Simulation summary

Crystal; Symmetry; System; Functional; V/N [Å³ per atom]; experimental value
Ge3 Si8 Sn1; P3m1; -; GFN1-xTB (tight binding); 23.2; -
Hg2SSe; P3m1; -; DFT (PBEsol); 27.2; -
Bi2Te3; R-3m; -; revPBE+D3(BJ); 33.0; volume 33.87 Å³/atom (diffraction)
As2 In4 P1 Sb1; Amm2; -; MACE-MPA-0 (machine-learned potential); 30.4; -
hexagonal-diamond germanium; -; under uniaxial strain of -0.5% in the [11-20] direction; Tersoff (force field); 22.6; unstrained Ge (Fd-3m): volume 22.64 Å³/atom (298 K, diffraction)
cubic barium zirconate; -; pressure: 6 GPa; rigid-ion Morse (force field); 14.3; BaZrO3 (Pm-3m) at ambient pressure: volume 14.73 Å³/atom (diffraction)
cubic Laves phase ScIr2; -; -; DFT (r2SCAN); 16.7; volume 16.53 Å³/atom (diffraction)
Ba1 Bi1 Na1 O6 Zr1; F-43m; -; AM05; 14.4; -
manganese tungstate (MnWO4); P2/c; (100)-plane biaxial strain: +1.5%; DFT (PBEsol); 11.4; unstrained MnWO4 (P2/c): volume 11.50 Å³/atom (diffraction)
zincblende cadmium selenide; F-43m; -; DFT (PBEsol); 28.2; CdSe (P63mc): volume 28.05 Å³/atom (diffraction)
La1 O8 Sc1 Ta2; Cm; (001)-plane biaxial strain: -0.75%; DFT (PBEsol); 13.1; -
N2 V1 Zr1; P4/mmm; -; DFT (PBEsol); 10.4; -
S3 Se2 Te3 W4; Pm; (001)-plane biaxial strain: +1.5%; optB88-vdW; 24.0; -
B1 N4 Sc3; P21/m; -; DFT (PBEsol); 11.2; -
Ge1 O6 Si1 Zr1; P2; -; rigid-ion Morse (force field); 19.0; -
BST50 (BaSrTi2O6); Pmm2; under uniaxial strain of +2.25% in the [100] direction; vdW-DF-cx; 12.5; -
Sn3GeSe4; Pm; +1% biaxial strain in the (001) plane; optB88-vdW; 28.4; -
GaSc2N3; P-3m1; -; DFT (PBE); 10.9; -
Hf2 O8 Sn1 Zr1; Pm; -; SevenNet-l3i5 (machine-learned potential); 12.0; -
AgCuO; Cmme; at 10 GPa; DFT (PBEsol); 12.4; -
PbGa2Te4; I-4m2; at 3 GPa; revPBE; 30.5; -
2H-silver indium oxide; P63/mmc; (0001)-plane biaxial strain: -3%; PET-OMAD-S+D3(BJ) (machine-learned potential); 13.7; unstrained AgInO2 (R-3m): volume 14.63 Å³/atom (diffraction)
Eu3Zn3Sb4; I-43d; -; PBE+U; 26.5; -
PZO (PbZrO3); Pm-3m; pressure: 5 GPa; rVV10; 14.4; PbZrO3 (Pbam) at ambient pressure: volume 14.25 Å³/atom (300 K, diffraction)